Simulation summary

AM05 run on Mg2STe [R3m], biaxial ε∥ = +4.5%, (0001) plane finished: volume = 30.0 Å³ per atom
DFT (PBEsol) run on intermetallic TaNi3 [Pm-3m] (remark: without LO-TO splitting) finished: highest zone-center phonon = 243 cm⁻¹
r2SCAN meta-GGA run on BeSnSSe [P3m1] (remark: doubtful: it relaxed to a cell whose proportions differ from the given one's by over 8%) finished: calculated smallest direct gap = 2.176 eV
r2SCAN meta-GGA run on In4Ga2As3Sb3 [P3m1], uniaxially strained by +1% along [1-100] (remark: without LO-TO splitting) finished: highest zone-center phonon = 245 cm⁻¹
DFT (PBEsol) run on BaY2O3 (barium yttrium oxide) [C2/m] finished: volume = 15.4 Å³ per atom
v2-sregTM run on MgPb2I6 [C2/m], +3% uniaxial strain along [010], other dimensions held finished: calculated smallest direct gap = 2.901 eV
r2SCAN meta-GGA run on AuSnSb2 (gold tin antimonide) [Cmmm] finished: formation energy = 0.00 eV per atom
LDA (VWN) run on YLu3Zr2P6 (yttrium lutetium zirconium phosphide) [Amm2] finished: density of states within about 0.4 eV of the Fermi level = 0.277 states/eV per atom
r2SCAN meta-GGA run on intermetallic Sr2PtCu3 [R-3m], at the lattice parameters of Sr2PtPd3 finished: resistivity times mean free path, ρλ (along c) = 16.87 10⁻¹⁶ Ω m²
DFT (PBEsol) run on Ba2PdGe (barium palladium germanide) [R3m] finished: elastic constant C13 = 3.78 GPa, elastic constant C33 = 16.17 GPa, elastic constant C44 = 1.49 GPa, Drude plasma energy (mean over directions) = 2.235 eV, Drude plasma energy (in the basal plane) = 2.588 eV, Drude plasma energy (along c) = 1.259 eV
AM05 run on intermetallic W3Rh [Pm-3m] finished: bulk modulus = 323 GPa
rev-vdW-DF2 run on Mg2SCl2 [R-3m] finished: shear modulus (Hill average) = 18.40 GPa, Young's modulus (Hill average) = 45.99 GPa, elastic constant C11 = 95.86 GPa, elastic constant C12 = 23.89 GPa, elastic constant C13 = 10.14 GPa
TASK run on La2Al2Se (lanthanum aluminum selenide) [C2/m] finished: density of states within about 0.4 eV of the Fermi level = 0.348 states/eV per atom
WC run on intermetallic Sc3Ru2Pt [Cmmm], at the lattice parameters of Sc3Ru2Ni finished: density of states within about 0.2 eV of the Fermi level = 0.419 states/eV per atom
PET-MAD-S 1.6 (machine-learned potential) run on intermetallic SrCa3Zn2 [P4mm] finished: volume = 32.0 Å³ per atom
DFT (PBEsol) run on Zr2N2O [I4/mmm] (remark: doubtful: it relaxed to a cell whose proportions differ from the given one's by over 8%) finished: mean electronic relative permittivity = 5.899, long-wavelength refractive index (mean over directions) = 2.429, birefringence (extraordinary less ordinary index) = -0.450
MACE-MPA-0 (machine-learned potential) run on BiInO3 (bismuth indate) [Pnma] finished: volume = 14.2 Å³ per atom; vs measured: volume 13.99 Å³/atom (diffraction)
DFT-LDA run on MgHgTe2 (magnesium mercury telluride) [Pmn2_1] finished: bulk modulus = 39 GPa
SevenNet-0 (machine-learned potential) run on intermetallic Ta2WCu [Fm-3m] finished: longitudinal speed of sound in a polycrystal = 3.815 km/s, transverse speed of sound in a polycrystal = 1.095 km/s, elastic Debye temperature = 147.0 K
HSE06 hybrid DFT run on ScHf2NbO8 (scandium hafnium niobium oxide) [I-4] finished: calculated band gap = 4.88 eV
WC run on CaPd2Sb [R-3m], on the lattice of SrPd2Sb finished: density of states within about 0.2 eV of the Fermi level = 0.438 states/eV per atom, mean Fermi velocity = 6.233 10⁵ m/s
r²SCAN+rVV10 run on WMo3Te8 (tungsten molybdenum telluride) [Imm2] finished: longest distance from Mo to its first shell of neighbours = 2.724 Å
r2SCAN meta-GGA run on intermetallic In2Bi [P6_3/mmc] (remark: without LO-TO splitting) finished: highest zone-center phonon = 99 cm⁻¹
DFT (PBEsol) run on CrCuTe4 (chromium copper telluride) [P2/m], biaxial ε∥ = -3%, (100) plane finished: magnetic moment = 0.39 μB per atom